First-principles data

Task: estimate the HSE06 result for Sc2S in P4/nmm (+0.75% biaxial strain in the (100) plane).
Answer: calculated band-gap energy 0.00 eV

Task: estimate the r2SCAN+D3(BJ)-ATM result for cesium silver bismuth chloride double perovskite (-2.4% equibiaxial strain in (001)) (remark: without LO-TO splitting).
Answer: maximum zone-center phonon frequency (no LO-TO splitting) 301 cm-1
As measured, unstrained Cs2AgBiCl6 (Fm-3m) has a highest zone-centre phonon of 280 cm⁻¹ (single crystal, Raman spectroscopy at 532 nm).

Task: estimate the r²SCAN result for Ta2NbGe6 in C222.
Answer: unit-cell parameter a 4.973 Å, lattice parameter b 8.613 Å, unit cell dimension c 6.755 Å, D_calc 10.22 g/cc and mean nearest-neighbour (NN) spacing 2.661 Å

Task: estimate the SevenNet-0 (machine-learned potential) result for MgZnHf4In6 in C2/m.
Answer: B0 85 GPa

Task: estimate the r²SCAN result for ordered In0.75Ga0.25Te0.25S0.75 in Pm (+1% equibiaxial strain in (001)) (remark: without LO-TO splitting).
Answer: maximum zone-center phonon frequency (no LO-TO splitting) 337 cm-1

Q: What does r²SCAN give for Rh2In3 in P-3m1 (-2.4% uniaxial strain along [0001])?
A: The unit-cell parameter a is 4.519 Å, the unit cell dimension c is 5.362 Å, the D_calc is 9.636 g/cc, the mean nearest-neighbour (NN) spacing is 2.682 Å, the distance from indium to the closest atom in its first coordination shell is 2.670 Å and the maximum distance from In to its first-shell neighbors is 3.220 Å.

Q: What does TM give for WMoRh2 in Pmm2?
A: The atomic volume is 14.6 Å3/atom.

Task: estimate the OFR2 result for Nb3Sb in Pm-3n (pressurized to 8 GPa) (remark: doubtful).
Answer: density of states within about 0.2 eV of the Fermi energy 0.551 states/eV per atom

Q: What does WC give for LaTeBr in P4/nmm?
A: The atomic volume is 29.6 Å3/atom.

Q: What does r2SCAN+D3(BJ) give for F (fluorine) in Fmmm (pressurized to 3 GPa) (remark: doubtful: two programs disagree under rVV10)?
A: The calculated band-gap energy is 2.93 eV.

Q: What does HSE06 give for ordered Mg0.875Cd0.125O in R-3m (in the unit cell of Mg7ZnO8)?
A: The calculated lowest direct bandgap is 4.408 eV.

Q: What does HSE06 give for CsRb2MgI5 in Immm?
A: The calculated lowest direct bandgap is 3.975 eV.

Task: estimate the PBEsol result for ZnSiN2 in R-3m (-0.5% uniaxial strain along [11-20]).
Answer: calculated band-gap energy 2.26 eV

Task: estimate the PBEsol result for HgCd3Se3Te in P3m1 (remark: without LO-TO splitting).
Answer: maximum zone-center phonon frequency (no LO-TO splitting) 186 cm-1

Q: What does PET-OMat-S+D3(BJ) (machine-learned potential) give for CaCdZnTe2Se in C2?
A: The ΔEf is -0.73 eV atom⁻¹.

Task: estimate the HSE06 result for Sr2IrRuFe2Ge4 in C222.
Answer: atomic volume 18.8 Å3/atom

Task: estimate the HSE06 result for Cr2MoVN4 in P3m1 (+2.4% equibiaxial strain in (0001)).
Answer: density of states within about 0.2 eV of the Fermi energy 0.359 states/eV per atom, energy relative to the unstrained structure 23.28 meV atom⁻¹ and direction-averaged in-plane stress σip (positive for tension) 17.23 GPa

Task: estimate the PBEsol result for chalcopyrite cadmium silicon phosphide (uniaxially strained by +1.5% along [100], zero transverse strain) (remark: without LO-TO splitting).
Answer: maximum zone-center phonon frequency (no LO-TO splitting) 466 cm-1

Task: estimate the r²SCAN result for CaLaPt in Cmcm.
Answer: D_calc 6.587 g/cc, mean nearest-neighbour (NN) spacing 3.002 Å, unit-cell parameter a 4.001 Å, lattice parameter b 21.50 Å, unit cell dimension c 4.384 Å and ⟨d⟩ from the Pt site to its 9 NNs 3.082 Å

Task: estimate the r²SCAN result for CaPb3Ga4O10 in P1 (remark: without LO-TO splitting).
Answer: maximum zone-center phonon frequency (no LO-TO splitting) 783 cm-1

Q: What does r²SCAN give for MgCN2 (magnesium cyanamide) in P6_3/mmc?
A: The unit-cell parameter a is 3.262 Å, the unit cell dimension c is 9.421 Å, the D_calc is 2.460 g/cc and the mean nearest-neighbour (NN) spacing is 1.467 Å.

Q: What does r²SCAN give for PdRuGe in P6_3/mmc?
A: The ΔEf is -0.15 eV atom⁻¹.

Q: What does PET-OMat-S (machine-learned potential) give for ordered AlAs0.25Sb0.75 in Pmm2?
A: The B0 is 52 GPa.

Task: estimate the HSE12s+SOC result for LuSi (lutetium monosilicide) in Cmcm.
Answer: density of states within about 0.2 eV of the Fermi energy 0.384 states/eV per atom and average vF 5.917 10⁵ m/s

Q: What does PBEsol give for ordered Mg0.2Zn0.8Se0.2Te0.8 in Imm2?
A: The B0 is 49 GPa.

Q: What does PBEsol+DMFT give for TiWCr2 in Fm-3m?
A: The largest persistent d-electron local moment in the paramagnet is 0.314 μB, the instantaneous d-shell moment (maximum over sites) is 1.958 μB and the quasi-particle mass in units of the bare band mass is 1.277.

Task: estimate the r²SCAN result for BaZn5 in P6/mmm.
Answer: ρλ along the c-axis 46.70 10⁻¹⁶ Ω m²

Q: What does HSE06 give for ordered LaCuAl2.5Ga0.5 in Amm2?
A: The longitudinal sound velocity vl (polycrystalline) is 5.637 km/s, the vt (polycrystal) is 3.408 km/s and the ΘD (elastic) is 416.2 K.

Q: What does PBEsol give for Pd5Zn in P-62m (remark: without LO-TO splitting)?
A: The maximum zone-center phonon frequency (no LO-TO splitting) is 221 cm-1.

Q: What does PET-OMAD-S (machine-learned potential) give for A15 Ti3Pt (-1% equibiaxial strain in (111))?
A: The softest optical mode frequency at q = 0 (negative if unstable) is 122.0 cm-1.

Q: What does PBEsol give for VNbC2 in P-6m2 (on the lattice of TaNbC2)?
A: The density of states within about 0.2 eV of the Fermi energy is 0.658 states/eV per atom, the average vF is 3.987 10⁵ m/s, the direction-averaged Drude plasma frequency is 4.919 eV, the ab-plane unscreened plasma frequency is 4.269 eV, the c-axis Drude plasma frequency is 6.012 eV and the ⟨ρλ⟩ (orientational average) is 8.854 10⁻¹⁶ Ω m².

Q: What does PBEsol give for Ba3Lu4O9 in R3 (remark: without LO-TO splitting)?
A: The maximum zone-center phonon frequency (no LO-TO splitting) is 671 cm-1.